First-principles data

MnFeNi2 in P4/mmm by PET-OMat-S (machine-learned potential) => volume 11.2 Å³ per atom
PdPb2 in I4/mcm by PBE => density of states within about 0.2 eV of the Fermi level 0.489 states/eV per atom
Sr2TiSnO6 in Fm-3m by PBE => volume 13.0 Å³ per atom
Al5P2As3 in Cm by PBEsol => formation energy -0.49 eV per atom
RuRhAl2 in P2/m by r2SCAN => lattice constant a 5.156 Å, lattice constant b 4.214 Å, lattice constant c 7.289 Å, density 8.114 g/cm³, mean distance to the nearest neighbour 2.555 Å, β of the conventional cell 90.08 °
In5GaP6 in P-4m2 by PBEsol => formation energy -0.23 eV per atom
AsTaF8 in Cmmm by PBE+D3(BJ) => calculated smallest direct gap 2.809 eV
Ba3SnO4, sheet by HSE06@PBE => calculated smallest direct gap 1.487 eV
Pb2SiGe3 in P3m1 by PET-OMat-S (machine-learned potential) => bulk modulus 43 GPa
Pb2SSe in C2/m, +1% biaxial strain in the (001) plane by mBJ => calculated smallest direct gap 1.106 eV [observed: unstrained PbS0.5Se0.5 (alloy, Fm-3m): band gap 0.33 eV (300 K)]
Ge3Si3N8 in P-6, biaxially strained by +3% in the (0001) plane by PBE+D3(BJ) => mean electron effective mass 0.35 electron masses
RbMg4ScAs4 in P2/m, biaxially strained by +1% in the (001) plane by PET-OMat-S (machine-learned potential) => volume 24.6 Å³ per atom